DFT results

crystal	symmetry	system	functional	remark	result	expt.
Sr2V2O7 (distrontium divanadate)	-	thin (110)-oriented layer, about 12 Å thick, orientation given in the ordered crystal's axes, with selenium in place of the outermost oxygen	HISS	-	computed smallest direct gap 3.583 eV	-
SrGeN2	P21/c	(001) surface plane, d_slab = 10.5 Å	HSE12s+SOC	-	computed smallest direct gap 2.553 eV	-
Mo3S3SeTe2	Cm	-	HSE06+D3	-	computed smallest direct gap 1.499 eV; m_h* (harmonic average over directions) 0.956 m0	-
SrCuBi	P63/mmc	-	HSE12	-	computed smallest direct gap 0.485 eV	-
ZnO (zinc(II) oxide)	R3m	(11-20) surface plane, d_slab = 6.4 Å	HISS	-	computed smallest direct gap 3.855 eV	bulk ZnO (P63mc): band gap 3.37 eV (300 K)
KTaO3 (potassium tantalum oxide)	R-3	(11-20) surface plane, d_slab = 5.4 Å	HISS	-	computed smallest direct gap 6.598 eV	bulk KTaO3 (Pm-3m): smallest direct gap 4.35 eV (single crystal, spectroscopic ellipsometry)
InGaSSe	Pmn21	-	HSE06 hybrid DFT	-	computed smallest direct gap 2.276 eV	-
aragonite calcium carbonate	-	(001) surface plane, d_slab = 4.0 Å	HSE06 hybrid DFT	-	computed smallest direct gap 5.445 eV	-
ordered PtSe1.5Te0.5	C2/m	free-standing 2D crystal, 3L	HSE06 hybrid DFT	-	computed smallest direct gap 0.393 eV	-
Sr2Cu2ZnO2Se2	I4/mmm	(100) surface plane, d_slab = 8.1 Å	HSE06 hybrid DFT	-	computed smallest direct gap 1.413 eV	bulk Sr2Cu2ZnO2Se2 (I4/mmm): band gap 2.2 eV
ordered Hg0.5Zn0.5O	R-3m	(11-20) surface plane, d_slab = 8.0 Å	HSE06 hybrid DFT	-	computed smallest direct gap 2.692 eV	-
ordered CdSe0.5Te0.5	P4/nmm	(100) surface plane, d_slab = 4.2 Å	sX-LDA	-	computed smallest direct gap 1.049 eV	-
KGeF3	-	thin (100)-oriented layer, about 14 Å thick, orientation given in the ordered crystal's axes, with rubidium in place of the outermost potassium	HISS	-	computed smallest direct gap 4.934 eV	-
Na2TlPO4	I-42m	(100) surface plane, d_slab = 11.2 Å	HSE06 hybrid DFT	-	computed smallest direct gap 3.667 eV	-
ScAgF4	P21/c	-	DFT (PBEsol)	-	computed smallest direct gap 2.278 eV	-
Ag2HgSiS3Te	Cm	(010) surface, 4.0 Å film	HSEsol	-	computed smallest direct gap 2.555 eV	-
NaLiZnO2	C2/m	(100) surface plane, d_slab = 21.1 Å	HISS	-	computed smallest direct gap 4.197 eV	-
BaSr3S4	P4/mmm	(110) surface, 9.1 Å film	HSE06 hybrid DFT	-	computed smallest direct gap 3.360 eV	-
BaH4O2Br2	C2/c	(001) surface plane, d_slab = 7.6 Å	HSE06 hybrid DFT	-	computed smallest direct gap 5.593 eV	-
Sb2SeTe2	P-1	sheet, 1 layer	HSE06+D3	-	computed smallest direct gap 1.172 eV	bulk Sb2SeTe2 (alloy, R-3m): band gap 0.38 eV (4.2 K, infrared transmission)
Li2PtH6	Fm-3m	(111) surface, 15.3 Å film	HSE06 hybrid DFT	-	computed smallest direct gap 4.410 eV	-
KAuSe	Cmcm	-	HSEsol	-	computed smallest direct gap 2.897 eV	-
MgTiN2	R-3m	(10-10) surface, 3.5 Å film	N12-SX	-	computed smallest direct gap 1.820 eV	-
SnPtO4	Cmmm	-	MS0	doubtful: the gap is so narrow that the bands may be crossed or inverted	computed smallest direct gap 0.131 eV	-
Bi2STeI2	Pm	free-standing 2D crystal, 2L	GW (G0W0 from PBEsol)	-	computed smallest direct gap 2.258 eV	-
Cu2GeS3	Cmc21	-	r2SCAN meta-GGA	-	computed smallest direct gap 0.701 eV	Cu2GeS3 (Cc): band gap 1.65 eV (powder, 295 K, quantum-efficiency edge)
Cd3Zn2SeTe4	Imm2	(010) surface, 4.4 Å film	HSE06 hybrid DFT	-	computed smallest direct gap 2.392 eV	-
CaCu2GeSe4	I-42m	-	HSE06 hybrid DFT	-	computed smallest direct gap 1.828 eV	-
Sr2OTe	Cmcm	(110) surface plane, d_slab = 16.2 Å	MS-B86bl	-	computed smallest direct gap 2.213 eV	-
CsSrBr3 (cesium strontium bromide)	R3c	(11-20) surface plane, d_slab = 16.7 Å	HSE06 hybrid DFT	-	computed smallest direct gap 5.344 eV	-
InGa4As2Sb3	I-4m2	(100) surface plane, d_slab = 4.3 Å	HISS	-	computed smallest direct gap 1.302 eV	-
ordered Mg0.5Zn0.5Se	I-42d	(110) surface plane, d_slab = 8.2 Å	r2SCAN meta-GGA	-	computed smallest direct gap 2.927 eV	-